First-principles data

wurtzite CdTe (space group P6₃mc) / PBEsol+D3(BJ) / mean atomic volume: 33.2 Å^3/atom; vs experiment: CdTe (F-43m): volume 34.01 Å³/atom (diffraction)
CuO, sheet / GGA-PBE / density of states within about 0.4 eV of the Fermi energy: 0.476 states/eV per atom / mean in-plane stiffness (2D Young's modulus): 78.10 N/m
Sn₂SiGeS₈ (space group Pmmm) / GGA-PBEsol / density of states within about 0.4 eV of the Fermi energy: 0.197 states/eV per atom
Ag-Pt compound Ag₃Pt (space group Pm3̄m) / GGA-PBE (remark: doubtful) / density of states within about 0.2 eV of the Fermi energy: 0.284 states/eV per atom
gallium aluminum nitride Ga₅AlN₆ (space group Cm) / GGA-PBE / ΔHf: -0.60 eV atom⁻¹
NaPSeTe (space group P3m1) / HSE06@PBE / theoretical minimum direct energy gap: 0.335 eV
W2Se3Te (space group P3m1) / MACE-MPA-0 (machine-learned potential) (remark: doubtful: it includes the strain energy of another functional's geometry) / ΔHf: -0.40 eV atom⁻¹
indium gallium phosphide In₃Ga₂P₅ (space group R3m) / SevenNet-0 (machine-learned potential) / ΔHf: -0.27 eV atom⁻¹